At the hybrid DFT (HSE06) level, sodium sulphite [P$\bar{3}$] shows a theoretical energy band gap of 6.47 eV.
According to mTASK, Ba$_6$SbB$_3$S$_{12}$ [P2$_1$/c] (structure from r2SCAN with the rVV10 vdW correction) has a theoretical energy band gap of 3.73 eV.
According to DFT (r2SCAN), xenotime terbium orthophosphate (remark: 4f levels left out) has a theoretical energy band gap of 6.68 eV.
According to HSE06+D3, β-PbO2 [P42/mnm] has a theoretical energy band gap of 0.31 eV. Measurements on it find an optical gap of 1.7 eV (β).
At the CAM-B3LYP level, KEuPSe$_4$ [P2$_1$/m] (structure from r2SCAN with the rVV10 vdW correction) shows a theoretical energy band gap of 4.62 eV. In experiments on KEuPSe4 (P21/m), the optical gap is 1.88 eV (at an unstated temperature).
At the r2SCAN+rVV10, corrected for spin-orbit coupling level, cubic perovskite cesium tin trichloride shows a theoretical energy band gap of 0.46 eV. Experimentally, it has a band gap of 2.83 eV (cubic perovskite, powder, 300 K, UV-visible diffuse reflectance).
According to PBE0, nickel(II) oxide [Fm$\bar{3}$m] (based on the r²SCAN + U crystal structure) has a theoretical energy band gap of 5.20 eV. In experiments on it, the band gap is 4.2 eV (probably from optical gap).
According to PBE+U, braunite (Mn$_7$SiO$_{12}$) has a theoretical energy band gap of 0.45 eV.
According to LC-ωPBE, calcite-type ferric borate (based on the r²SCAN + U crystal structure) has a theoretical energy band gap of 9.10 eV.
According to DFT (PBEsol), α-phosphorus sesquisulfide has a theoretical energy band gap of 2.30 eV.
At the hybrid DFT (HSE06) level, SnNb2O6 [C2/c] shows a theoretical energy band gap of 2.65 eV. When SnNb2O6 (C2/c) is measured, the optical gap is 2.33 eV (roughly, with about 2.45 eV in most powders from a flux, at an unstated temperature, by diffuse reflectance).
According to rev-vdW-DF2, rhombohedral sulphur has a theoretical energy band gap of 1.79 eV. Experimentally, S (orthorhombic, Fddd) has a band gap of 2.6 eV.
At the B3LYP level, Li2SiO3 [Cmc21] shows a theoretical energy band gap of 7.49 eV.
At the r2SCANh level, Li2In2SiS6 [Cc] shows a theoretical energy band gap of 3.31 eV. Measurements on it find a band gap of 3.61 eV (powder).
According to evGW0, CsCl-type cesium bromide [Pm$\bar{3}$m] (structure from r2SCAN with the rVV10 vdW correction) has a theoretical energy band gap of 7.68 eV. Experimentally, it has a band gap of 7.3 eV.
According to DFT (r2SCAN), Cs$_2$Cd$_3$Te$_4$ [Ibam] has a theoretical energy band gap of 2.15 eV. When Cs2Cd3Te4 (Ibam) is measured, the band gap is 2.45 eV (single crystal, direct, undoped).
At the mBJ level, Bi$_3$(TeO$_6$)(BO$_3$) [P6$_3$] (using the r²SCAN-relaxed structure) shows a theoretical energy band gap of 4.06 eV.
According to HSEsol, AgNbO3 [Pbcm] has a theoretical energy band gap of 3.08 eV. When it is measured, the band gap is 2.8 eV (polycrystal, UV-vis absorption).
According to r2SCANh, bismoclite (bismuth chloride oxide) (structure from r2SCAN with the rVV10 vdW correction) has a theoretical energy band gap of 3.63 eV. As measured, BiOCl (P4/nmm) has a band gap of 3.29 eV (powder, optical absorption edge).
At the B3LYP level, K$_3$Ta$_2$AsSe$_{11}$ [Cc] (structure from r2SCAN with the rVV10 vdW correction) shows a theoretical energy band gap of 2.37 eV.
According to LAK, cubic perovskite rubidium calcium fluoride has a theoretical energy band gap of 7.23 eV. In experiments on it, the band gap is 10.8 eV (perovskite, impurity luminescence excitation spectrum).
At the DD-r2SCANH with spin-orbit coupling level, gamma-copper iodide [F$\bar{4}$3m] (structure from r2SCAN with the rVV10 vdW correction) shows a theoretical energy band gap of 2.91 eV. Measurements on CuI (F-43m) find a band gap of 3.12 eV.
At the hybrid DFT (HSE06) level, monoclinic strontium chromate (using the r²SCAN-relaxed structure) shows a theoretical energy band gap of 4.28 eV. Measurements on SrCrO4 (P21/c) find a band gap of 2.45 eV (monazite-type, optical absorption).
According to an optimally tuned hybrid with spin-orbit coupling, β-lithium gallium oxide (using the r²SCAN-relaxed structure) has a theoretical energy band gap of 6.43 eV. Experiment gives it a band gap of 5.2 eV.
At the hybrid DFT (HSE06) level, ZnB₁₂O₁₄(OH)₁₀ [P2₁/c, monoclinic] (at the r2SCAN+rVV10 geometry) shows a theoretical energy band gap of 7.94 eV.
According to LAK, K$_3$NaSn$_3$Se$_8$ [P4/nbm] (structure from r2SCAN with the rVV10 vdW correction) has a theoretical energy band gap of 2.11 eV. In the lab, K3NaSn3Se8 (tetragonal) shows a band gap of 2.2 eV.
At the HSE06+D3 level, vanadium(III) chloride [R$\bar{3}$] shows a theoretical energy band gap of 2.48 eV. Experimentally, VCl3 (R-3) has a band gap of 2.08 eV (film, 1 layer, 4.3 K, scanning tunnelling spectroscopy).
According to r2SCAN0, Sr$_3$Cu$_2$Sc$_2$O$_5$S$_2$ [I4/mmm] has a theoretical energy band gap of 4.17 eV. In the lab, it shows an optical gap of 3.1 eV (polycrystal, direct, bulk sample).
According to G₀W₀@PBE, zinc-blende gallium(III) arsenide [F$\bar{4}$3m] (using the r²SCAN-relaxed structure) has a theoretical energy band gap of 1.20 eV. Experiment gives it a band gap of 1.43 eV (sphalerite, at Γ).
At the DD-r2SCANH with spin-orbit coupling level, K$_2$CuNbS$_4$ [Fddd] (structure from r2SCAN with the rVV10 vdW correction) shows a theoretical energy band gap of 3.73 eV.
At the HSE06+D3 level, indium(III) fluoride [R$\bar{3}$c] shows a theoretical energy band gap of 6.49 eV. As measured, it has a band gap of 8.2 eV.
According to B3LYP, jacobsite (Mn ferrite) has a theoretical energy band gap of 1.59 eV. In experiments on MnFe2O4 (Fd-3m), the band gap is 1.5 eV (nanostructure, 6 nm, diffuse reflectance).